Q: What does r2SCAN+D4 give for AlVTe2O8 (space group P21/c)?
A: The atomic volume is 12.8 Å^3/atom.
As measured, it has a volume of 13.05 Å³/atom (298 K, diffraction).

Task: estimate the vdW-DF-cx result for Ba4Ag3Ge20 (space group Pm-3n).
Answer: atomic volume 23.5 Å^3/atom
Measurements on it find a volume of 23.59 Å³/atom (diffraction).

Q: What does vdW-DF-cx give for hexagonal La2O2S (space group P-3m1)?
A: The atomic volume is 19.3 Å^3/atom.
Measurements on it find a volume of 19.70 Å³/atom (diffraction).

Task: estimate the B3LYP result for rock-salt europium telluride.
Answer: atomic volume 38.2 Å^3/atom
As measured, it has a volume of 35.68 Å³/atom (diffraction).

Task: estimate the r2SCAN+rVV10 result for L12 FeNi₃ (space group Pm3̄m).
Answer: atomic volume 10.7 Å^3/atom
In experiments on it, the volume is 11.14 Å³/atom (diffraction).

Q: What does PBE0 give for tetraindium triselenide (space group Pnnm)?
A: The atomic volume is 28.8 Å^3/atom.

Task: estimate the r2SCAN+D3 result for CuAl2-type diiron boride.
Answer: atomic volume 9.0 Å^3/atom
Experiment gives it a volume of 9.24 Å³/atom (diffraction).

Task: estimate the PET-OMat (a learned potential that was trained on PBE), at its own relaxed structure and not DFT's result for FeB-type titanium monosilicide (space group Pnma).
Answer: atomic volume 14.9 Å^3/atom